PBE run on AlBP2 in Pm, no. 6, -1% uniaxial strain along [001] finished: average volume per atom = 16.1 Å^3/atom
rev-vdW-DF2 run on HfZrSe3Te in P3m1, no. 156, -0.5% biaxial strain in the (0001) plane finished: average volume per atom = 26.0 Å^3/atom
r2SCAN run on ZrW2MoN4 in P3m1, no. 156, +3% uniaxial strain along [11-20] finished: average volume per atom = 10.7 Å^3/atom
PBE run on alpha-quartz silicon dioxide in P3221, no. 154 finished: average volume per atom = 13.4 Å^3/atom [measured: volume 12.56 Å³/atom (298 K, diffraction)]
PBEsol run on InGaAlSb3 in Imm2, no. 44, +1% biaxial strain in the (100) plane finished: average volume per atom = 31.2 Å^3/atom
PBE run on ZrWAg2S4 in P3m1, no. 156, at 1 GPa finished: average volume per atom = 19.0 Å^3/atom
PBEsol run on Ga4As3P in P-43m finished: average volume per atom = 22.0 Å^3/atom
LDA run on YNiC2 in Amm2 finished: average volume per atom = 11.5 Å^3/atom
r2SCAN run on AlB2-type HfB2 in P6/mmm finished: average volume per atom = 9.9 Å^3/atom [measured: volume 9.90 Å³/atom (diffraction)]
LDA run on trigonal tellurium in P3121, no. 152 finished: average volume per atom = 31.8 Å^3/atom [measured: volume 33.94 Å³/atom (diffraction)]
SevenNet-0 (machine-learned potential) run on tungsten trisulphide (WS3) in P6/mmm, no. 191 finished: average volume per atom = 27.2 Å^3/atom
PET-OMat-S (machine-learned potential) run on Na2CoSnO4 in C2/m, no. 12, +2% biaxial strain in the (001) plane finished: average volume per atom = 12.2 Å^3/atom
LDA run on cesium strontium chloride (CsSrCl3) in Cm, no. 8 finished: average volume per atom = 33.3 Å^3/atom
PET-OMat-S (machine-learned potential) run on CdZn2S3 in I-4m2, no. 119, -1% biaxial strain in the (001) plane finished: average volume per atom = 21.9 Å^3/atom
PBE+D3(BJ) run on MoReS2Se2 in P-6m2, no. 187, -0.75% uniaxial strain along [11-20] finished: average volume per atom = 17.9 Å^3/atom
PBE run on yttrium tantalate (YTaO4) in Pmn21, no. 31 finished: average volume per atom = 22.0 Å^3/atom [measured: YTaO4 (P2/c): volume 12.22 Å³/atom (diffraction)]
rev-vdW-DF2 run on Mo2SSe2Te in P3m1, no. 156 finished: average volume per atom = 20.8 Å^3/atom
PBE run on zinc-blende indium(III) arsenide in F-43m, no. 216, +1% biaxial strain in the (001) plane finished: average volume per atom = 29.7 Å^3/atom [measured: unstrained InAs (F-43m): volume 27.79 Å³/atom (diffraction)]
PBE run on Ti3V2Ge3 in P63/mcm, -1.6% uniaxial strain along [0001] finished: average volume per atom = 15.1 Å^3/atom
SevenNet-0 (machine-learned potential) run on Al7N2P3As2 in Cm, no. 8 finished: average volume per atom = 17.8 Å^3/atom
PBE run on Ge3Si3N8 in P-6, -1.5% biaxial strain in the (0001) plane finished: average volume per atom = 11.3 Å^3/atom
WC run on Hf2ZrNbO8 in Pmm2, no. 25 finished: average volume per atom = 10.8 Å^3/atom
rigid-ion Morse (force field) run on MgZn4O5 in R3m, no. 160, -1.5% biaxial strain in the (0001) plane finished: average volume per atom = 11.5 Å^3/atom
PBEsol run on BaZr3O6 in R32 finished: average volume per atom = 13.6 Å^3/atom